Q: What does r2SCAN meta-GGA give for a germanium substitutional on antimony in Cs2 Li1 Sb1 (#63) (1 of 8 replaced)?
A: The cell length a is 11.66 Å, the b lattice parameter is 8.851 Å, the lattice parameter c is 6.775 Å, the average bond length at the dopant site (2 nearest neighbors) is 2.628 Å and the lattice volume change on a per-atom basis is -0.653 %.

Q: What does r2SCAN meta-GGA give for Mg substituting for Cu (site 2 of 3) in CoNi3Cu4 (P4mm) (1 in 16)?
A: The cell length a is 3.536 Å, the lattice parameter c is 7.139 Å, the average bond length at the dopant site (12 nearest neighbors) is 2.563 Å and the lattice volume change on a per-atom basis is 1.324 %.

In experiments on TiAl3 (I4/mmm), a = 3.85 Å (tI8).
Task: estimate the r2SCAN meta-GGA result for D022 TiAl3 (I4/mmm).
Answer: cell length a 11.47 Å and lattice parameter c 8.557 Å

Task: estimate the HSE06 hybrid DFT result for a chlorine substitutional on fluorine (2-fold site) in Ba1 F5 Y1 (#15) (1 of 20 replaced).
Answer: cell length a 4.610 Å, b lattice parameter 16.11 Å, lattice parameter c 5.931 Å, average bond length at the dopant site (2 nearest neighbors) 2.729 Å and lattice volume change on a per-atom basis 3.831 %

Task: estimate the HSE06 hybrid DFT result for a beryllium substitutional on silicon in alpha-cristobalite SiO2 (1 of 8 replaced).
Answer: cell length a 5.107 Å, lattice parameter c 6.854 Å, average bond length at the dopant site (4 nearest neighbors) 1.578 Å and lattice volume change on a per-atom basis -1.672 %

Q: What does r2SCAN meta-GGA give for a niobium substitutional on tantalum (site 2 of 2) in Hf1 N4 Ta1 Ti2 (#156) (16.7% Nb substitution)?
A: The cell length a is 2.995 Å, the lattice parameter c is 21.24 Å, the average bond length at the dopant site (6 nearest neighbors) is 2.203 Å and the lattice volume change on a per-atom basis is 0.035 %.

Experimentally, Cu2HgSnS4 (I-42m) has a = 5.577 Å (powder X-ray diffraction).
Task: estimate the r2SCAN meta-GGA result for Cu2HgSnS4 (I-42m).
Answer: cell length a 5.589 Å and lattice parameter c 10.93 Å

Task: estimate the r2SCAN meta-GGA result for C3 Ge1 Si4 (#26).
Answer: cell length a 6.611 Å, b lattice parameter 5.640 Å and lattice parameter c 5.354 Å

Task: estimate the DFT (PBEsol) result for a zinc substitutional on vanadium in Mg1 O6 V2 (#12) (1 of 6 replaced).
Answer: cell length a 9.858 Å, b lattice parameter 3.238 Å, lattice parameter c 7.403 Å, average bond length at the dopant site (5 nearest neighbors) 1.967 Å and lattice volume change on a per-atom basis -0.374 %

Q: What does r2SCAN meta-GGA give for Ni substituting for Sn in CoSn2 (I4/mcm) (25% Ni)?
A: The cell length a is 6.253 Å, the lattice parameter c is 5.272 Å, the average bond length at the dopant site (15 nearest neighbors) is 3.209 Å and the lattice volume change on a per-atom basis is -4.710 %.

Task: estimate the HSE06 hybrid DFT result for a germanium substitutional on boron in B2 Cu2 O6 Sr1 (#140) (1 of 8 replaced) (remark: not the ground state).
Answer: cell length a 9.052 Å, lattice parameter c 6.832 Å, average bond length at the dopant site (3 nearest neighbors) 1.769 Å and lattice volume change on a per-atom basis 1.736 %

Q: What does DFT (PBEsol) give for an iridium substitutional on cobalt in Co1 Cu1 Ni1 Si1 (#216) (1 of 8 replaced)?
A: The cell length a is 5.556 Å, the average bond length at the dopant site (8 nearest neighbors) is 2.473 Å and the lattice volume change on a per-atom basis is 1.593 %.

Q: What does r2SCAN meta-GGA give for Ca4 La1 (#166)?
A: The cell length a is 3.856 Å, the lattice parameter c is 48.80 Å, the mass per unit volume is 2.372 g/cc, the average nearest-neighbour interatomic distance is 3.856 Å and the shortest interatomic distance is 3.856 Å.

As measured, Ca3 Fe3 O14 Sb1 Si2 (P321) has a = 8.112, c = 5.057 Å (langasite, 300 K, x-ray powder diffraction).
Task: estimate the r2SCAN meta-GGA result for Ca3 Fe3 O14 Sb1 Si2 (#150) (remark: not the ground state).
Answer: cell length a 8.127 Å and lattice parameter c 5.068 Å

Q: What does r2SCAN meta-GGA give for a niobium substitutional on titanium in Pd1 Si1 Ti1 (#62) (1 of 8 replaced)?
A: The cell length a is 6.344 Å, the b lattice parameter is 3.774 Å, the lattice parameter c is 7.387 Å, the average bond length at the dopant site (15 nearest neighbors) is 2.954 Å and the lattice volume change on a per-atom basis is 0.276 %.

Q: What does r2SCAN meta-GGA give for Al1 Hf1 In1 Zr1 (#99)?
A: The cell length a is 3.054 Å and the lattice parameter c is 8.690 Å.

Task: estimate the DFT (PBEsol) result for Mn1 Nb2 Ru3 (#123).
Answer: cell length a 3.133 Å, lattice parameter c 9.029 Å, mass per unit volume 10.19 g/cc, average nearest-neighbour interatomic distance 2.661 Å and average nearest-neighbor distance around Nb (CN = 14) 2.872 Å

In experiments on PuOF (P4/nmm), a = 4.05, c = 5.72 Å (PbFCl type). In experiments on PuOF (tetragonal), the density is 9.76 g/cm³ (293 K).
Task: estimate the DFT (PBEsol) result for PuOF (P4/nmm).
Answer: cell length a 3.911 Å, lattice parameter c 5.638 Å, mass per unit volume 10.74 g/cc, average nearest-neighbour interatomic distance 2.376 Å and average nearest-neighbor distance around O (CN = 4) 2.293 Å

Task: estimate the r2SCAN meta-GGA result for Au1 C2 Nb4 Si1 (#187).
Answer: cell length a 3.220 Å, lattice parameter c 12.92 Å, mass per unit volume 8.884 g/cc, average nearest-neighbour interatomic distance 2.337 Å and shortest interatomic distance 2.176 Å

Q: What does r2SCAN meta-GGA give for a cobalt substitutional on titanium in TiO2-II (#60) (12.5% Co substitution) (remark: doubtful: the run may have ended in a false, metastable or unconverged electronic or spin state)?
A: The cell length a is 4.533 Å, the b lattice parameter is 5.519 Å, the lattice parameter c is 4.886 Å, the average bond length at the dopant site (6 nearest neighbors) is 1.965 Å and the lattice volume change on a per-atom basis is -0.335 %.

Task: estimate the r2SCAN meta-GGA result for Pd2 Si2 Zn1 (#12).
Answer: cell length a 5.508 Å, b lattice parameter 6.934 Å, lattice parameter c 4.382 Å, mass per unit volume 6.945 g/cc, average nearest-neighbour interatomic distance 2.473 Å and average nearest-neighbor distance around Pd (CN = 9) 2.610 Å

Task: estimate the r2SCAN meta-GGA result for a cadmium substitutional on gold in Au2 Ba1 Ca2 (#139) (1 of 10 replaced).
Answer: cell length a 4.864 Å, lattice parameter c 13.44 Å, average bond length at the dopant site (5 nearest neighbors) 3.175 Å and lattice volume change on a per-atom basis 1.962 %

Q: What does DFT (PBEsol) give for a hafnium substitutional on zirconium in Cr1 N4 Ti2 Zr1 (#123) (1 of 4 replaced)?
A: The cell length a is 4.288 Å, the lattice parameter c is 4.291 Å, the average bond length at the dopant site (6 nearest neighbors) is 2.131 Å and the lattice volume change on a per-atom basis is -0.281 %.

Q: What does HSE06 hybrid DFT give for a carbon substitutional on oxygen (3-fold site) in M-YTaO4 (#15) (3.12% C substitution)?
A: The cell length a is 7.010 Å, the b lattice parameter is 10.98 Å, the lattice parameter c is 5.060 Å, the average distance from the dopant atom to the nearest neighboring atom is 2.091 Å and the lattice volume change on a per-atom basis is 0.475 %.